N1 Ta1 Zr1 in P4/nmm | DFT-LDA | DOS near EF (about ±0.2 eV): 0.705 states/eV per atom
Al2 Hf1 in P6/mmm | GGA-PBEsol | lowest q = 0 optical phonon frequency ν_opt (minus sign if imaginary): 141.8 1/cm
InSbO3 in R3m, at 1.5 GPa | GGA-PBEsol | lowest q = 0 optical phonon frequency ν_opt (minus sign if imaginary): 120.0 1/cm | relative permittivity εr (electronic contribution, averaged over directions): 4.604 | orientationally averaged refractive index in the long-wavelength limit: 2.146 | double refraction (ne − no): -0.083
Ag1 Ba1 Cu1 S4 V1 in C2 | r²SCAN | crystal density: 4.440 g/cm^3 | mean distance to the closest neighbouring atom: 2.377 angstrom | lattice parameter a: 9.472 angstrom | lattice parameter b: 8.130 angstrom | c-axis lattice parameter: 6.344 angstrom | interaxial angle β in the conventional cell: 131.7 degrees
B4 Ni1 Zr1 in Cmmm | GGA-PBEsol (remark: without LO-TO splitting) | ω_max(Γ): 994 1/cm
Cu2 O2 Pb1 in C2/c | HISS | calculated bandgap: 2.38 eV [experimental value: band gap 1.7 eV (powder, optical measurement)]
TmBi2O4Br in P4/mmm, +1.5% biaxial strain in the (001) plane | HSE | magnetization M: 0.25 μB/atom
Ag2 O7 P2 in C2/m | r²SCAN (remark: doubtful: the gap is so narrow that the bands may be crossed or inverted) | calculated bandgap: 0.05 eV